Simulation summary

crystal  symmetry  case  experimental value  method  remark  result
ZrTaS2Te2  P3m1  neutral Ta-on-Zr antisite, 24-atom cell, from the pure elements  -  optB88-vdW  doubtful: it includes the strain energy of another functional's geometry  defect formation energy 1.66 eV
Sr3RhIn3Sn2 intermetallic  P-62m  -  -  SevenNet-l3i5 (machine-learned potential)  -  shear modulus (Hill average) 11.95 GPa; Young's modulus (Hill average) 32.28 GPa; elastic constant C11 42.93 GPa; elastic constant C12 28.06 GPa; elastic constant C13 32.24 GPa; elastic constant C33 62.61 GPa
OsAl2 intermetallic  I4/mmm  (001) face, slab thickness = 8.3 Å  -  PBEsol  -  surface energy 2.17 J/m²
beta-HfMo2O8  C2/c  Ta_{Hf} center, 1 out of 4  -  r2SCAN+rVV10  -  net spin moment of the cell 1 μB; largest spin moment on one atom 0.189 μB
defect chalcopyrite MnGa2Se4  -  Al_{Mn} center, 1 out of 5  undoped MnGa2Se4 (defective chalcopyrite, I-4): band gap = 2.67 eV (single crystal, 0 K, temperature-dependent optical absorption)  DSH  -  calculated widest gap near the Fermi level 2.264 eV; net spin moment of the cell 21 μB; largest spin moment on one atom 4.652 μB
MgHgZn6SeSTe6  Cm  -  -  LDA  -  calculated band gap 0.56 eV
ScPd5Ag2 intermetallic  -  film with its surfaces parallel to the (100) planes, t_film ≈ 8 Å, surface ∥ parent {110}_tet, Au replacing the outermost Ag  -  PBEsol  -  mean distance to the nearest neighbour 2.721 Å; height between the outermost atoms 6.014 Å; distance from a replaced site to the nearest atom of the rest of the film 2.793 Å
Ta7Mo intermetallic  P2/m  -  -  r2SCAN+SOC  -  density of states within about 0.4 eV of the Fermi level 1.162 states/eV per atom
CsTiO6I  P312  (11-20) face, slab thickness = 10.4 Å  -  r²SCAN  -  electron affinity 5.17 eV
RuRh2NiAl4  P4mm  (110) surface, 4.2 Å film  -  PBEsol  -  density of states within about 0.2 eV of the Fermi level 0.712 states/eV per atom
TiPtAl  P63/mmc  neutral Ti vacancy, 36-atom cell, from the pure elements  -  PET-OMat-S (machine-learned potential)  -  defect formation energy 1.87 eV
CaMg3Bi3 intermetallic  R-3  neutral V_{Mg} center, supercell of 28 atoms  -  HSE06  -  density of states within about 0.4 eV of the Fermi level 0.177 states/eV per atom
Cd4Au4In3Sn  P-43m  -  -  PET-OMat-S (machine-learned potential)  -  transverse speed of sound in a polycrystal 0.999 km/s; elastic Debye temperature 116.8 K
In4Ga2Te3Se3  P3m1  -  -  r2SCAN+D3(BJ)  -  lattice constant a 4.090 Å; lattice constant c 25.56 Å
In5GaP4As2  P-4m2  Ge_{In} center (next to 2 As and 2 P), 1 out of 10  -  r2SCAN+SOC  -  substitution energy 1.51 eV
wolframite-type GaTaO4  P2/c  Ir substituting for Ga, 25% Ir  -  HSE06  -  lattice constant a 4.572 Å; lattice constant b 5.610 Å; lattice constant c 5.016 Å; mean distance from the doped site to its 6 nearest neighbours 2.037 Å; change in volume per atom 1.211 %